First-principles data

Task: estimate the r2SCAN+D3 result for Li2WO4 (space group R-3).
Answer: computed smallest direct gap 5.68 eV

Task: estimate the HSEsol result for the calcium niobium oxide CaNb2O6 (space group Pbcn, orthorhombic).
Answer: computed smallest direct gap 5.50 eV

Task: estimate the HSE06 with spin-orbit coupling result for defect chalcopyrite CdIn2Te4 (structure relaxed with r2SCAN+rVV10).
Answer: computed smallest direct gap 1.36 eV
Experiment gives CdIn2Te4 (I-4) a smallest direct gap of 1.25 eV.

Task: estimate the HSEsol result for Pb4FeSb6S14 (space group P21/c, monoclinic).
Answer: computed smallest direct gap 1.82 eV

Task: estimate the r2SCAN0 result for PbVO3Cl (space group Pnma, orthorhombic).
Answer: computed smallest direct gap 4.43 eV
As measured, it has a band gap of 2.25 eV (powder, diffuse reflectance).

Task: estimate the r2SCAN+D4 result for wurtz-stannite AgCd2GaS4.
Answer: computed smallest direct gap 1.62 eV
Experiment gives AgCd2GaS4 (Pmn21) an optical gap of 2.15 eV (orthorhombic, 300 K).

Task: estimate the r2SCANh result for CsNbB2O6 (space group Pmn21, orthorhombic).
Answer: computed smallest direct gap 4.93 eV

Task: estimate the HSE result for CsLaP4O12 (space group P21, monoclinic).
Answer: computed smallest direct gap 7.18 eV

Task: estimate the QSGW with the vertex result for the indium iodide InI (space group Cmcm, orthorhombic) (structure relaxed with r2SCAN+rVV10).
Answer: computed smallest direct gap 2.17 eV

Q: What does r2SCAN0 give for chalcopyrite CuGaTe2 (space group I-42d)?
A: The computed smallest direct gap is 2.29 eV.
As measured, CuGaTe2 (I-42d) has a band gap of 1.18 eV (chalcopyrite).

Q: What does r²SCAN give for CsGeI3 (space group R3m, rhombohedral)?
A: The computed smallest direct gap is 1.13 eV.
As measured, CsGeI3 (R3m) has a band gap of 1.6 eV.

Q: What does HSE06 with spin-orbit coupling give for Rb2TeI6 (space group Fm-3m, cubic) (structure relaxed with r2SCAN+rVV10)?
A: The computed smallest direct gap is 1.81 eV.

Task: estimate the r2SCAN0 result for Bi2ZnB2O7 (space group Pba2) (on the r2SCAN structure).
Answer: computed smallest direct gap 4.93 eV

Task: estimate the G0W0@HSE06 result for orthorhombic PbBr2 (structure relaxed with r2SCAN+rVV10).
Answer: computed smallest direct gap 5.01 eV
As measured, it has an optical gap of 3.93 eV (8 K, two-photon excitation spectroscopy).